compound, space group, system, theory, remark, result, expt.
monoclinic ZnMoO₄ (zinc molybdate), "P2₁/c, #14", -1.5% (001) biaxial strain, r2SCAN, -, lattice constant a 5.920 Å; lattice constant b 10.09 Å; lattice constant c 11.88 Å; density 2.422 g/cm³; mean distance to the nearest neighbour 1.785 Å; shortest distance from Mo to its first shell of neighbours 1.759 Å, unstrained ZnMoO4 (P-1): density 4.34 g/cm³
hexagonal PtNi₅, "P6̄m2, #187", -, PBEsol, -, lattice constant a 2.565 Å; lattice constant c 12.10 Å; density 11.76 g/cm³; mean distance to the nearest neighbour 2.455 Å; shortest distance from Pt to its first shell of neighbours 2.565 Å; longest distance from Pt to its first shell of neighbours 2.642 Å, -
trigonal ZrNb₂ReS₈, "P3m1, #156", -, rVV10, -, lattice constant a 3.411 Å; lattice constant c 24.24 Å; density 4.892 g/cm³; mean distance to the nearest neighbour 2.506 Å; shortest distance from Re to its first shell of neighbours 2.446 Å; longest distance from Re to its first shell of neighbours 2.447 Å, -
rhombohedral ordered In₀.₅Ga₀.₅N, "R3m, #160", -, r2SCAN, -, lattice constant a 3.360 Å; lattice constant c 16.59 Å; density 6.531 g/cm³; mean distance to the nearest neighbour 1.997 Å; shortest distance from In to its first shell of neighbours 2.110 Å; longest distance from In to its first shell of neighbours 2.174 Å, -
tetragonal VNi₆In, "P4/mmm, #123", -, r2SCAN, -, lattice constant a 3.610 Å; lattice constant c 7.177 Å; density 9.197 g/cm³; mean distance to the nearest neighbour 2.475 Å, -
orthorhombic cadmium diphosphide, -, -1.5% uniaxial strain parallel to [010], r2SCAN, -, lattice constant a 9.979 Å; lattice constant b 5.351 Å; lattice constant c 5.229 Å; density 4.148 g/cm³; mean distance to the nearest neighbour 2.297 Å; shortest distance from Cd to its first shell of neighbours 2.550 Å, "CdP2 (Pna21): a = 9.9, b = 5.408, c = 5.171 Å (diffraction, on the paper's own axes); unstrained CdP2 (α, Pna21): density 4.19 g/cm³ (single crystal, directly measured density)"
alpha-tin selenide, -, +1.6% uniaxial strain parallel to [100], r2SCAN+rVV10, -, lattice constant a 11.76 Å; lattice constant b 4.131 Å; lattice constant c 4.535 Å; density 5.959 g/cm³; mean distance to the nearest neighbour 2.753 Å; shortest distance from Se to its first shell of neighbours 2.753 Å, "SnSe (orthorhombic GeS-type layered (gamma phase), Pnma): a = 11.5, b = 4.15, c = 4.44 Å (ceramic, 300 K, Pnma setting, powder XRD, on the paper's own axes); unstrained SnSe (orthorhombic, Pnma): density 6.18 g/cm³"
InAl3PAs3, Pmm2, -1% uniaxial strain along [010], r2SCAN, -, lattice constant a 4.051 Å; lattice constant b 4.010 Å; lattice constant c 11.53 Å; density 4.004 g/cm³; mean distance to the nearest neighbour 2.452 Å; shortest distance from As to its first shell of neighbours 2.445 Å, -
Na2HgSe2, I4/mmm, -, r2SCAN, -, lattice constant a 4.243 Å; lattice constant c 16.37 Å; density 4.559 g/cm³; mean distance to the nearest neighbour 2.664 Å; shortest distance from Na to its first shell of neighbours 3.014 Å; longest distance from Na to its first shell of neighbours 3.038 Å, -
YVS4, P-1, at 2 GPa, HSE06+D3, -, lattice constant a 6.419 Å; lattice constant b 6.521 Å; lattice constant c 6.614 Å; density 3.258 g/cm³; mean distance to the nearest neighbour 2.210 Å; shortest distance from V to its first shell of neighbours 2.075 Å, -
orthorhombic Ag₂ScF₅, "Immm, #71", -, r2SCAN, -, lattice constant a 4.023 Å; lattice constant b 5.645 Å; lattice constant c 10.17 Å; density 5.116 g/cm³; mean distance to the nearest neighbour 2.119 Å; shortest distance from F to its first shell of neighbours 2.006 Å, -
CdHgSeTe, Pm, -1.6% uniaxial strain along [001], r2SCAN, -, lattice constant a 6.409 Å; lattice constant b 4.511 Å; lattice constant c 8.868 Å; density 6.730 g/cm³; mean distance to the nearest neighbour 2.714 Å; shortest distance from Se to its first shell of neighbours 2.668 Å, -
WAlO4, Cmmm, -, r2SCAN, -, lattice constant a 6.334 Å; lattice constant b 6.638 Å; lattice constant c 2.825 Å; density 7.685 g/cm³; mean distance to the nearest neighbour 1.896 Å; mean distance from O to its 3 nearest neighbours 1.933 Å, WAlO4 (C2/m): density 7.69 g/cm³ (single crystal)
orthorhombic VCrB₂, "Amm2, #38", -, r2SCAN, -, lattice constant a 2.926 Å; lattice constant b 2.971 Å; lattice constant c 7.890 Å; density 6.030 g/cm³; mean distance to the nearest neighbour 1.980 Å; shortest distance from V to its first shell of neighbours 2.189 Å, -
SnSi3, P-3m1, +4.5% uniaxial strain along [0001], r2SCAN, -, lattice constant a 4.001 Å; lattice constant c 13.98 Å; density 3.478 g/cm³; mean distance to the nearest neighbour 2.458 Å; shortest distance from Si to its first shell of neighbours 2.422 Å; longest distance from Si to its first shell of neighbours 2.703 Å, -
NiNO2F6, Cmmm, at 1.5 GPa, r2SCAN+D3(BJ), doubtful: two programs disagree under rVV10, lattice constant a 6.204 Å, -